{"compound": "GeSnO4", "space_group": "P21/c", "system": "(001) surface, 5.1 Å film", "method": "PBE+D3", "computed band gap [eV]": 1.13}
{"compound": "ordered BiSbSe1.5Te1.5", "space_group": "#6", "method": "GW (G0W0@PBE)", "computed band gap [eV]": 0.65}
{"compound": "AgP2BiSe6", "space_group": "#148", "method": "HSE06@PBE", "computed band gap [eV]": 1.98, "experiment": "band gap 1.4 eV (powder, 295 K, diffuse reflectance)"}
{"compound": "TiC2O6", "space_group": "C222", "method": "PBEsol", "computed band gap [eV]": 2.75}